When cubic perovskite SrMnO3 (at the lattice parameters of SrVO3) is calculated with PBEsol, the calculated Eg is 0.00 eV. Measurements on SrMnO3 (4H hexagonal perovskite, P63/mmc) find a band gap of 2.5 eV (film, UV-Vis transmission).
We ran LDA on tetragonal Sn3S2Te [I4/mmm] and found that its formation energy per atom is -0.38 eV/atom.
When GaAl2N3 [C222] (at 2.5 GPa) is calculated with LDA, the effective mass of electrons is 0.37 m₀.
We ran HSE06@PBE on In3AlO6 [R3] and found that its calculated Eg is 3.11 eV.
When orthorhombic SiO2 [Pna2_1] (under uniaxial strain of +3.6% in the [001] direction) is calculated with non-SCC DFTB (tight binding), the ΔE vs. the undeformed cell is 4.142 meV per atom and the uniaxial normal stress (compression negative) is 2.656 GPa.
When tetragonal ordered Al0.5Ga0.5N [P4/mmm] (+1% [110] uniaxial strain, lateral dimensions fixed) is calculated with PBEsol, the static relative permittivity is 32.8.
We ran r²SCAN on Sb2Hf2O7 [Fd-3m] and found that its direction-averaged hole mass mh (harmonic mean) is 1.777 m₀.
When Co2GeSi [P21] is calculated with PBE, the volume is 11.7 Å^3/atom.
When monoclinic Ba4InNbO8 [C2/m] (+3% (100) biaxial strain) is calculated with PBE (remark: doubtful), the direction-averaged hole mass mh (harmonic mean) is 1.787 m₀.
We ran B3LYP on A15 V3As ((110) in-plane biaxial strain of +1.5%, no out-of-plane cell relaxation) and found that its calculated Eg is 0.00 eV. When unstrained V3As (A15, Pm-3n) is measured, the band gap is 0 eV (a metal, no gap).
When orthorhombic NaAs [P2_12_12_1] (pressure: 4 GPa) is calculated with PBEsol, the lattice constant a is 5.711 Å, the crystal density is 3.839 g/cm^3, the average nearest-neighbor distance ⟨dNN⟩ is 2.617 Å, the shortest Na–neighbor distance in the first coordination shell is 2.799 Å, the longest Na–X distance (X = first-shell neighbor) is 3.110 Å and the dilatation ΔV/V is -11.29 %.
When 3R-ScCuO2 (under uniaxial strain of +1.2% in the [0001] direction) is calculated with PBEsol, the softest optical mode frequency at q = 0 (negative if unstable) is 135.8 cm-1, the mean electronic dielectric constant ε∞ is 6.076, the direction-averaged n(0) is 2.465 and the linear birefringence (e-ray index minus o-ray index) is -0.156.
When monoclinic SnPtTe4 [P2/m] (under uniaxial strain of +2.4% in the [010] direction) is calculated with LDA (VWN), the N(E) within ~0.2 eV of EF is 0.379 states/eV per atom.
When monoclinic ordered PtPdGe0.5Si1.5 [Pm] is calculated with MACE-MPA-0 (machine-learned potential), the softest optical mode frequency at q = 0 (negative if unstable) is 52.93 cm-1.
We ran PBE+D3 on trigonal SrCd2As2 [P-3m1] (-1.2% (0001) biaxial strain) and found that its calculated Eg is 0.30 eV.
We ran PET-OMat-S (machine-learned potential) on cubic Mn3SnC [Pm-3m] (+1% (001) biaxial strain) and found that its volume is 12.0 Å^3/atom.